Computed values

DFT-LDA predicts that colquiriite-type LiSrAlF6 has a bulk elastic modulus of 73 GPa.
GGA-PBEsol predicts that monticellite (CaMgSiO4) (space group Pnma) has a bulk elastic modulus of 107 GPa. As measured, it has a bulk modulus of 113 GPa (monticellite, 300 K).
r2SCAN0 predicts that NaVSi2O6 (space group #15) has a bulk elastic modulus of 134 GPa. In experiments on NaVSi2O6 (C2/c), the bulk modulus is 114.7 GPa (single crystal, single-crystal XRD in diamond-anvil cell to 11 GPa).
AM05 gives hcp Tc a bulk elastic modulus of 329 GPa. When Tc (P63/mmc) is measured, the bulk modulus is 281 GPa (hcp, polycrystal, 298 K).
HSE06, Reuss's bound, as under hydrostatic pressure predicts that YBCO-124 (Ba2YCu4O8) has a bulk elastic modulus of 105 GPa. When it is measured, the bulk modulus is 108.4 GPa (powder, synchrotron X-ray diffraction in helium at room temperature).
PBE0 predicts that mcconnellite (CuCrO2) has a bulk elastic modulus of 173 GPa. When CuCrO2 (R-3m) is measured, the bulk modulus is 156 GPa (delafossite, rhombohedral, powder, high-pressure XRD).
vdW-DF2 gives tetrahedrite Cu12Sb4S13 a bulk elastic modulus of 47 GPa. Measurements on Cu12Sb4S13 (I-43m) find a bulk modulus of 56.4 GPa (cubic tetrahedrite, low-pressure region, synchrotron X-ray diffraction in diamond anvil cell).
GGA-PBE gives wolframite InTaO4 a bulk elastic modulus of 168 GPa. In experiments on it, the bulk modulus is 179 GPa (powder, X-ray diffraction under pressure).